Calculated properties

At the PBE level, LiSbO3 (R-3) (-4.5% biaxial strain in the (11-20) plane, other dimensions held) shows an electron effective mass of 0.44 m_e. At the PET-OMat-S (machine-learned potential) level, Ru4GeSi3 (R3) (-4.5% biaxial strain in the (0001) plane, other dimensions held) shows an energy relative to the unstrained cell of 88.84 meV/atom and a mean in-plane stress, positive in tension of -26.34 GPa. At the HSE06 level, Sc3GaAs4 (P3m1) (remark: doubtful: the k-points may have missed a band edge, or a crossing of bands) shows a calculated band gap of 0.37 eV. At the MACE-MPA-0 (machine-learned potential) level, ordered Sn0.4Ge0.6Te (C2/m) shows a volume of 29.2 Å³/atom. At the rev-vdW-DF2 level, MoReS4 (P-6m2) shows a volume of 17.7 Å³/atom. According to PBE, ordered Cd0.5Zn0.5Sn0.5Ge0.5O3 (R3) (under +1.8% shear between [0001] and [1-100]) (remark: doubtful) has a hole mass (harmonic mean over directions) of 2.458 m_e. At the PBEsol level, GaN (biaxial ε_∥ = +1.5%, (0001) plane) shows a volume of 11.6 Å³/atom. When unstrained GaN (P63mc) is measured, the volume is 11.52 Å³/atom (diffraction). According to PET-OMAD-S+D3(BJ) (machine-learned potential), ordered Hg0.5Zn0.5S (P3m1) (biaxial ε_∥ = +0.5%, (10-10) plane) has a lowest optical phonon at the zone centre (negative if imaginary) of 36.08 cm⁻¹. According to GLLB-SC, zinc-blende GaP (F-43m) (+2.4% biaxial strain in the (001) plane) has a calculated band gap of 2.09 eV. In the lab, unstrained GaP (zinc blende, F-43m) shows a band gap of 2.34 eV (10 K). At the PBEsol level, AgAsO2 (C2/m) shows a density of 5.938 g/cm³, a mean distance to the nearest neighbour of 1.911 Å, a lattice constant a of 12.43 Å, a lattice constant b of 3.058 Å, a lattice constant c of 6.353 Å and a β of the conventional cell of 95.50 °. At the PBEsol level, SnSiGe (Cm) (biaxial ε_∥ = -0.8%, (100) plane) shows a calculated band gap of 0.00 eV. At the PBEsol level, α-Li3N shows a lowest optical phonon at the zone centre (negative if imaginary) of -85.08 cm⁻¹. At the PBEsol level, ordered Sn0.25Ge0.375Si0.375 (P3m1) shows a lowest optical phonon at the zone centre (negative if imaginary) of 41.28 cm⁻¹. At the MACE-MPA-0 (machine-learned potential) level, tetragonal SrZrO3 (I4/mcm) (-0.8% uniaxial strain along [001]) shows an energy relative to the unstrained cell of 0.836 meV/atom and a uniaxial stress, positive in tension of -2.345 GPa. According to GLLB-SC, YAlO3 (Imma) (-1% biaxial strain in the (001) plane) has an electron effective mass of 0.83 m_e. According to PET-OMat-S (machine-learned potential), ordered Mg0.25Zn0.75S (P3m1) (biaxial ε_∥ = +0.75%, (0001) plane) has a lowest optical phonon at the zone centre (negative if imaginary) of 54.14 cm⁻¹.